When NiCu2Zn (P4/mmm) (+3% uniaxial strain along [001]) is calculated with GGA-PBEsol, the density of states within about 0.2 eV of the Fermi level is 0.292 states/eV per atom, the energy relative to the unstrained cell is 4.033 meV/atom and the uniaxial stress, positive in tension is 3.774 GPa.
We ran GGA-PBEsol on TaNbC₂ (P6̄m2) (-1.2% biaxial strain in the (11-20) plane) and found that its density of states within about 0.2 eV of the Fermi level is 0.822 states/eV per atom and its mean Fermi velocity is 3.338 10⁵ m/s.
When TaGe (I4̄m2) is calculated with GGA-PBE, the density of states within about 0.2 eV of the Fermi level is 0.575 states/eV per atom.
When WMoN₂ (Pmm2) is calculated with WC, the density of states within about 0.2 eV of the Fermi level is 0.530 states/eV per atom and the mean Fermi velocity is 5.381 10⁵ m/s.
We ran r²SCAN on Sn3Al (P4/mmm) (on the lattice of In3Al) and found that its density of states within about 0.2 eV of the Fermi level is 0.538 states/eV per atom.
We ran RPBE on W₃Ta₅ (P2/m) and found that its density of states within about 0.2 eV of the Fermi level is 0.779 states/eV per atom.
We ran GGA-PBE on CaCu5-type LaCo5 (P6/mmm) (-1% biaxial strain in the (0001) plane) and found that its density of states within about 0.2 eV of the Fermi level is 1.636 states/eV per atom, its spin polarisation near the Fermi level is -80.84 %, its largest spin moment on one atom is 1.482 μB, its energy relative to the unstrained cell is 1.425 meV/atom and its mean in-plane stress, positive in tension is -1.662 GPa. When unstrained LaCo5 (P6/mmm) is measured, the ordered moment is 1.6 μB (for Co, 293 K, time-of-flight neutron powder diffraction).
When Hf3Sn (Fm-3m) is calculated with GGA-PBE, the density of states within about 0.2 eV of the Fermi level is 1.621 states/eV per atom and the mean Fermi velocity is 2.094 10⁵ m/s.